Simulation summary

When Fe5Si (P-62m) (+1% equibiaxial strain in (0001), other strain components zero) is calculated with PBEsol, the net magnetic moment μ is 0.74 Bohr magnetons per atom.

When ZnPtVLi (F-43m) is calculated with LDA, the minimum optical phonon frequency ω_min at the Γ point (imaginary modes negative) is 195.4 cm-1.

When AlGa3P2As2 (Fmm2) ((100) plane strained biaxially by +1%) is calculated with GFN1-xTB (tight binding), the E(ε) − E(0) is 1.806 meV per atom and the average in-plane normal stress (+ tensile, − compressive) is 1.267 GPa.

We ran PBEsol on Np2Se5 (P4_2/nmc) and found that its atomic volume is 21.5 Å3/atom. Experiment gives it a volume of 22.57 Å³/atom (100 K, diffraction).